First-principles data

[PW91] IrNi2Cu in Pmmm, (110) surface, 6.3 Å film: E_vac − E_F = 5.0 eV
[PBE] Nb₂ZrBa₃O₉ in P3̄m1: density of states within about 0.4 eV of the Fermi energy = 0.225 states/eV per atom
[PET-MAD-S 1.6 (machine-learned potential)] (110) cubic potassium silicofluoride surface in Fm3̄m, 11.4 Å film: specific surface energy = 0.2 J/m2
[SCAN] PtNi in C2/m: density of states within about 0.4 eV of the Fermi energy = 0.941 states/eV per atom, spin polarization ratio near the Fermi energy = -57.22 %, maximum local spin moment = 1.035 μ_B; vs observed: Ni0.5Pt0.5 (alloy, Fm-3m): ordered moment 0.28 μB (for Ni, magnetic diffuse neutron scattering)
[PBE] Co2NiSi6 in I4/mmm, (100) surface, 3.8 Å film: density of states within about 0.2 eV of the Fermi energy = 0.488 states/eV per atom
[HSE06] SnSSe in C2/m, 2D form, 2 layers: computed band gap = 1.6 eV; vs observed: SnSSe (alloy, P-3m1): band gap 1.59 eV (nanostructure, diffuse reflectance)
[PBE] NbTaC₂ in R3̄m, neutral V_{Ta} defect, 28-atom cell: density of states within about 0.4 eV of the Fermi energy = 0.293 states/eV per atom
[PBEsol] (101̄0) GaGdMg surface in P6̄2m, 18.8 Å film (remark: doubtful): density of states within about 0.2 eV of the Fermi energy = 0.647 states/eV per atom, spin polarization ratio near the Fermi energy = -26.31 %
[CHGNet 0.3.0+D3(BJ) (machine-learned potential)] GaAlN₂ in P4/mmm: volume = 9 Å³/atom
[optB88-vdW] Mg2Zn2S3Se in P3m1, (11-20) surface, 7.9 Å film: conduction band minimum below the vacuum level = 3.3 eV
[PBE] GaInZn₃O₆ in R3m, F_{O} defect (site 5 of 6), 5.56% F: computed max. energy gap near E_F = 0.762 eV, computed ε(lowest unoccupied) − ε(highest occupied) = 0.000 eV; vs observed: GaInZn3O6 (amorphous): optical gap 2.95 eV (298 K, nominal target composition, film Zn content differs, Tauc plot)
[PBE] (0001) trigonal tellurium surface in P3₁21, 7.9 Å film: E_vac − E_F = 4.6 eV; vs observed: Te (P3121): work function 4.8 eV (photoelectric)
[PBE] NbMo5 in Cmmm: density of states within about 0.2 eV of the Fermi energy = 0.523 states/eV per atom
[HSE06@PBE] (101) tetragonal thallium indium diselenide surface, 7.8 Å film: computed band gap = 1.9 eV; vs observed: bulk TlInSe2 (I4/mcm): band gap 1.22 eV (single crystal, 300 K, indirect)
[rSCAN] NiMnAs₂O₆ in R3m (remark: doubtful: it includes the strain energy of another functional's geometry): ΔE_mix vs. R3m MnAsO₃ and R3m NiAsO₃ = -87.96 meV atom⁻¹
[WC] ZrN in P63/mmc, C substituting for N, under +0.8% of biaxial strain in the (0001) plane, 1 in 18: density of states within about 0.4 eV of the Fermi energy = 0.263 states/eV per atom
[rSCAN] ZnCd₅SSe₅ in Cm (remark: doubtful: it includes the strain energy of another functional's geometry): heat of formation = -0.8 eV per atom
[rev-vdW-DF2] ZrSSe in P3̄m1, 2D form, 2 layers: mean NN distance = 2.607 Å, thickness between the outermost atoms = 9.004 Å, mean spacing of neighbouring layers = 5.895 Å
[PBE] Ni3Ga2Sb2 in C2/m, (001) surface, 5.1 Å film: density of states within about 0.2 eV of the Fermi energy = 0.819 states/eV per atom
[PBE] (111) L12 Zn₃Ti surface, 6.7 Å film: E_vac − E_F = 3.9 eV
[SevenNet-0+D3(BJ) (machine-learned potential)] GeSi₅N₈ in Pm, S_{N} defect (site 1 of 8), 1 in 24: substitutional energy = 3.0 eV
[PBE+D3] (111) antifluorite disodium sulfide surface, 7.5 Å film (remark: doubtful: it includes the strain energy of another functional's geometry): specific surface energy = 0.4 J/m2
[PBEsol] Nb₃Ti₂HfCN₅ in Cm: heat of formation = -1.4 eV per atom
[r²SCAN] Cd₄BeSe₂Te₃ in Cm: computed minimum direct band gap = 1.091 eV